Computed values

* CsCl-type PdAl, (1 1 0) surface, d_slab = 4.3 Å: DFT-PBEsol work function 4.9 eV
* trigonal TiSSe (No. 156), two-dimensional structure, 3 layers thick: PBE+D3(BJ) (remark: doubtful) work function 5.5 eV
* PtNiSi2 (Pmn21), (010) surface, 10.8 Å film: DFT-PBE work function 4.9 eV
* monoclinic Mo2W3Nb2 (No. 12), (1 0 0) surface, d_slab = 9.9 Å: DFT-r2SCAN work function 3.8 eV
* MoCo2B4 (Immm), (001) surface, 6.2 Å film: DFT-PBEsol work function 5.1 eV
* AlSb, tin dopant on an antimony site in a sheet, site fraction 1/18: DFT-PBEsol work function 4.1 eV
* FeNi3, (111) slab, roughly 8 Å in thickness, outermost Ni sites occupied by Pd: DFT-PBEsol (remark: doubtful) work function 5.3 eV
* tetragonal SnAuAg (No. 107), (1 0 0) surface, d_slab = 7.3 Å: revPBE work function 4.1 eV
* monoclinic PbAu2BaO4 (No. 12), (0 1 0) surface, d_slab = 5.7 Å: PW91 work function 4.4 eV
* Co2GaAl (P4/mmm), (110) surface, 8.1 Å film: DFT (LDA) work function 5.1 eV
* monoclinic ordered Zr0.5Ti0.5Si2 (No. 13), (0 0 1) surface, d_slab = 4.3 Å: DFT-PBEsol (remark: doubtful) work function 3.7 eV
* orthorhombic ordered NiGe0.5Si0.5 (No. 31), (1 0 0) surface, d_slab = 10.1 Å: DFT-PBE work function 4.5 eV
* Ni (Fm-3m), (001) surface, 12.1 Å film: DFT-PBEsol work function 5.1 eV; vs measured: work function 5.22 eV ((001) face)
* orthorhombic WTi3CN (No. 44), (0 1 0) surface, d_slab = 8.6 Å: DFT-PBE work function 3.7 eV
* InSb, (100) slab, slab thickness of about 12 Å: DFT (LDA) work function 4.6 eV
* rhombohedral C (No. 166), two-dimensional structure, 1 monolayer: optB88-vdW work function 4.4 eV; vs measured: C (monolayer graphene, P63/mmc): work function 4.62 eV (monolayer, photoemission low kinetic energy cutoff)
* orthorhombic CuLi2O2 (No. 71), (0 1 0) surface, d_slab = 7.4 Å: DFT-PBEsol work function 3.2 eV
* HfZrTi2N4 (I4/mmm), (100) surface, 11.0 Å film: DFT-PBE work function 2.3 eV
* rhombohedral TiSeTe (No. 160), two-dimensional structure, 3 layers thick: DFT (LDA) work function 5.6 eV
* Pt3Sc, (111) slab, slab thickness of about 9 Å: DFT (LDA) work function 5.2 eV
* rock-salt HfN (Fm-3m), (001) surface, 18.0 Å film: DFT-r2SCAN work function 2.1 eV; vs measured: HfN (Fm-3m): work function 3.7 eV
* RhGe (Pnma), (001) surface, 13.0 Å film: PW91 work function 4.4 eV
* PtTiSi2, (010) slab, thickness: approx. 13 Å, indexing: ordered cell, substitution: Pd for outermost Pt: DFT (LDA) work function 4.8 eV
* orthorhombic IrNiSi2 (No. 31), (1 0 0) surface, d_slab = 5.2 Å: DFT-r2SCAN work function 4.9 eV
* orthorhombic Al2NiPt (No. 31), (1 0 0) surface, d_slab = 4.1 Å: DFT (LDA) work function 4.7 eV
* NbNiAl2 (I-4m2), (100) surface, 3.8 Å film: DFT-r2SCAN work function 4.0 eV
* hexagonal CuAl (No. 187), (11-20) surface, d_slab = 4.1 Å: DFT (LDA) work function 4.6 eV
* hexagonal Laves phase Al2Zr, (10-10) surface, d_slab = 9.2 Å: MS2 work function 3.8 eV
* trigonal Bi2VMn (No. 164), (11-20) surface, d_slab = 8.4 Å: DFT-PBE work function 4.3 eV
* VF4, molybdenum dopant on a vanadium site in a sheet, site fraction 1/4: DFT-r2SCAN (remark: doubtful) work function 6.7 eV
* monoclinic ordered Zr0.5Ti0.5Te2 (No. 10), two-dimensional structure, 2 layers thick: PBE+D3(BJ) work function 4.9 eV
* delta-TiH2 (Fm-3m), (111) surface, 17.9 Å film: optB88-vdW work function 4.4 eV